cubic CuHfInPd (space group F-43m, no. 216), +4.5% biaxial strain in the (110) plane by HSE03 → volume per atom 17.9 Å^3/atom
LiNbO2 (space group P63/mmc), +2.4% biaxial strain in the (11-20) plane by LDA → volume per atom 9.6 Å^3/atom [measured: unstrained LiNbO2 (P63/mmc): volume 9.66 Å³/atom (diffraction)]
tetragonal FeSb2 (space group I4/mcm, no. 140) by PET-OMat-S (machine-learned potential) → volume per atom 20.0 Å^3/atom [measured: FeSb2 (Pnnm): volume 20.32 Å³/atom (diffraction)]
hexagonal ordered W0.25Mo0.75Se2 (space group P-6m2, no. 187), -0.75% uniaxial strain along [11-20] by PET-OMAD-S+D3(BJ) (machine-learned potential) → volume per atom 18.6 Å^3/atom
RuGa2 (space group Fddd), -2% biaxial strain in the (100) plane by PET-OMAD-S (machine-learned potential) → volume per atom 13.5 Å^3/atom
monoclinic Br3In (space group C2/m, no. 12) by MACE-MPA-0+D3(BJ) (machine-learned potential) → volume per atom 31.4 Å^3/atom [measured: volume 30.33 Å³/atom (diffraction)]
chalcopyrite ZnGeP2 (space group I-42d), +0.5% biaxial strain in the (110) plane by SevenNet-0 (machine-learned potential) → volume per atom 20.6 Å^3/atom [measured: unstrained ZnGeP2 (I-42d): volume 20.05 Å³/atom (diffraction)]
triclinic AlCu2GaOSe3 (space group P1, no. 1) by r²SCAN → volume per atom 18.6 Å^3/atom
orthorhombic CuLaPd4 (space group Cmmm, no. 65) by HSE06 → volume per atom 17.9 Å^3/atom
trigonal ordered Ga0.75Al0.25P0.5Sb0.5 (space group P3m1, no. 156), +1% uniaxial strain along [11-20] by PET-OMat-S (machine-learned potential) → volume per atom 25.5 Å^3/atom
KRb3SeTe (space group R3m) by mBEEF → volume per atom 47.0 Å^3/atom
tetragonal Cs2I4Se (space group I4/mmm, no. 139) by LDA → volume per atom 45.5 Å^3/atom
trigonal IInO6Ra (space group P312, no. 149) by B3LYP → volume per atom 17.3 Å^3/atom
trigonal Cd3Mg3Se2Te4 (space group P3m1, no. 156), +1% biaxial strain in the (0001) plane by MACE-MPA-0 (machine-learned potential) → volume per atom 33.6 Å^3/atom
In3SbTe2 (space group Immm), at 0.5 GPa by PBEsol → volume per atom 28.2 Å^3/atom
trigonal ordered Ge0.5Sn0.5S1.5Te0.5 (space group P3m1, no. 156) by HSE06+D3(BJ) → volume per atom 21.7 Å^3/atom
Cu2Pt3 (space group P-3m1) by PBEsol → volume per atom 14.6 Å^3/atom
AgIn2SbTe2 (space group I-4m2) by PET-OMAD-S (machine-learned potential) → volume per atom 33.7 Å^3/atom
tetragonal ordered Hf0.2Zr0.8 (space group I4/m, no. 87) by HSEsol → volume per atom 22.6 Å^3/atom
orthorhombic ordered Al0.5Ga0.5N (space group Pmn2_1, no. 31) by MS-B86bl → volume per atom 11.0 Å^3/atom
β-Ti3Au (space group Pm-3n) by vdW-DF-C09 → volume per atom 16.1 Å^3/atom [measured: volume 16.54 Å³/atom (diffraction)]
rock-salt ZnO (space group Fm-3m), +0.75% uniaxial strain along [001] by PET-OMat-S+D3(BJ) (machine-learned potential) → volume per atom 10.0 Å^3/atom [measured: unstrained ZnO (P63mc): volume 11.90 Å³/atom (293 K, diffraction)]
L12 Pd3Ti by AM05 → volume per atom 14.4 Å^3/atom [measured: volume 13.94 Å³/atom (diffraction)]
MgZr3 (space group I4/mmm), +1.5% biaxial strain in the (001) plane by r2SCAN+D3(BJ) → volume per atom 22.4 Å^3/atom
rhombohedral ordered Cd0.5Hg0.5Se0.5Te0.5 (space group R3m, no. 160), +1% biaxial strain in the (0001) plane by SevenNet-l3i5+D3(BJ) (machine-learned potential) → volume per atom 32.4 Å^3/atom
triclinic BaCu2S3SeSi (space group P1, no. 1) by PET-MAD-S 1.6 (machine-learned potential) → volume per atom 23.0 Å^3/atom
rhombohedral NRbS3 (space group R3m, no. 160) by PET-MAD-S 1.6 (machine-learned potential) → volume per atom 26.5 Å^3/atom
tetragonal InLaLu2 (space group P4/mmm, no. 123) by r²SCAN → volume per atom 29.2 Å^3/atom
monoclinic Br2CoF2K2 (space group C2/m, no. 12), +2% biaxial strain in the (001) plane by r²SCAN → volume per atom 23.1 Å^3/atom
orthorhombic Ag2AlF5 (space group Immm, no. 71) by r²SCAN → volume per atom 12.9 Å^3/atom
tetragonal AgGa2Ge (space group P4/mmm, no. 123) by MS-B86bl → volume per atom 18.0 Å^3/atom
orthorhombic Au5Co (space group Cmmm, no. 65) by vdW-DF2 (remark: not the ground state) → volume per atom 19.4 Å^3/atom